HfMoWC2 (#160) | r2SCAN | V/N: 12.6 Å³ per atom
MoTaW2 (P4/mmm) | PBE | V/N: 16.5 Å³ per atom
zinc-blende TaN | MACE-MPA-0 (machine-learned potential) | V/N: 12.6 Å³ per atom; vs observed: TaN (P6/mmm): volume = 11.28 Å³/atom (diffraction)
SnSi5 (#119) | LDA | G_VRH: 55.67 GPa | E_VRH: 137.1 GPa | elastic modulus C11: 167.2 GPa | elastic modulus C12: 32.47 GPa | elastic modulus C13: 56.59 GPa
B32 LiGa, -3% isotropic strain within the (001) plane | vdW-DF2 | V/N: 17.0 Å³ per atom; vs observed: unstrained LiGa (Fd-3m): volume = 14.54 Å³/atom (diffraction)
GaBSb2 (#115) | PBEsol | V/N: 22.8 Å³ per atom
Mo3TiN4 (Pm-3m) | PBEsol | ΔEf: -0.66 eV/atom
MoVC2 (#164) | PBEsol | lattice parameter a: 2.866 Å | c-axis length: 5.449 Å | crystal density: 7.321 g cm⁻³ | average nearest-neighbor distance: 2.124 Å
ordered Ga0.5Al0.5Sb (#115) | PET-OMAD-S (machine-learned potential) | V/N: 28.8 Å³ per atom
PdSiGe (I-4m2) | PBEsol | ΔEf: -0.02 eV/atom
VWSi4 (#123) | PBEsol | ΔEf: -0.50 eV/atom
ordered Ga0.5Al0.5N (#156) | PBEsol | lattice parameter a: 3.148 Å | c-axis length: 5.100 Å | crystal density: 4.731 g cm⁻³ | average nearest-neighbor distance: 1.910 Å
PbCdSe2 (#166) | PBE | ΔEf: -0.52 eV/atom
B2 RuAl (Pm-3m) | PBE | DOS within ~0.2 eV of EF: 0.817 states/eV per atom | average vF: 5.408 10⁵ m/s
GaBPSb (#156) | PBEsol on HSE06 bands + spin-orbit coupling | isotropic average of the electron mobility at room temperature: 169.3 cm² V⁻¹ s⁻¹ | in-plane (basal) electron mobility at room temperature: 177.1 cm² V⁻¹ s⁻¹ | electron mobility along the c axis at room temperature: 153.7 cm² V⁻¹ s⁻¹ | μh (300 K, directional average): 1829 cm² V⁻¹ s⁻¹ | hole mobility in the ab plane at room temperature: 2381 cm² V⁻¹ s⁻¹ | hole mobility along the c axis at room temperature: 727.1 cm² V⁻¹ s⁻¹
wurtzite GaN, -2% [0001] uniaxial strain | GFN1-xTB (tight binding) | strain-induced change in total energy: 3.010 meV per atom | tension-positive uniaxial stress: -3.725 GPa
HgZn2S2Te (#156) | PBEsol | G_VRH: 21.95 GPa | E_VRH: 58.67 GPa | elastic modulus C11: 92.53 GPa | elastic modulus C12: 44.02 GPa | elastic modulus C13: 39.74 GPa | elastic modulus C33: 106.6 GPa
magnesite (MgCO3), +1% isotropic strain within the (0001) plane | PBE+D3 | direction-averaged hole mass mh (harmonic mean): 3.182 m₀ | strain-induced change in total energy: 1.420 meV per atom | direction-averaged in-plane stress σip (positive for tension): 2.636 GPa
In2AlNAs2 (#119) | PBEsol | lowest q = 0 optical phonon frequency ν_opt (minus sign if imaginary): 60.06 1/cm
rutile SnO2 (#136), rutile-type starting structure | PBEsol | V/N: 12.2 Å³ per atom; vs observed: volume = 11.91 Å³/atom (diffraction)
2H-CuYO2 (P63/mmc) | r2SCAN | calculated smallest valence-to-conduction band gap at the same k-point: 3.058 eV
ordered Hf0.5Ti0.5N (#160) | PBE | DOS within ~0.2 eV of EF: 0.399 states/eV per atom | average vF: 4.613 10⁵ m/s
B2 TaW, superlattice period 1 + 1 | LDA | V/N: 16.3 Å³ per atom
Re (Fm-3m) | rev-vdW-DF2 (remark: doubtful) | elastic modulus C44: 228.0 GPa
HfZr2C3 (#139) | SevenNet-l3i5 (machine-learned potential) | ΔEf: -0.91 eV/atom
HfTi2N3 (#139) | PBEsol | V/N: 10.1 Å³ per atom
ordered Ta0.75Nb0.25C (#221) | PET-MAD-S 1.6 (machine-learned potential) | ΔEf: -0.72 eV/atom
TiSiO4 (#216) | PBEsol (remark: without LO-TO splitting) | ω_max(Γ): 1071 1/cm
Cs4HF3 (#221) | PBEsol | direction-averaged hole mass mh (harmonic mean): 0.523 m₀ | G_VRH: 10.27 GPa | E_VRH: 26.53 GPa | highest Γ-point phonon frequency of the simulation cell: 527.7 1/cm | mixing energy relative to CsF and CsH in the Fm-3m structure: 3.578 meV per atom | Poisson's ratio νH in the Hill approximation: 0.292
Mo3Cu (#221) | PBEsol | crystal density: 10.22 g cm⁻³ | average nearest-neighbor distance: 2.723 Å | lattice parameter a: 3.851 Å | mean distance d_avg of the 12 nearest atoms from the Cu site: 2.723 Å
Ca2N (#166), under 3 GPa | PBE | V/N: 22.0 Å³ per atom; vs observed: Ca2N (R-3m) at ambient pressure: volume = 24.02 Å³/atom (298 K, diffraction)
TiWMoC2 (#160) | PBEsol | out-of-plane (c-axis) ρλ product: 8.274 10⁻¹⁶ Ω m²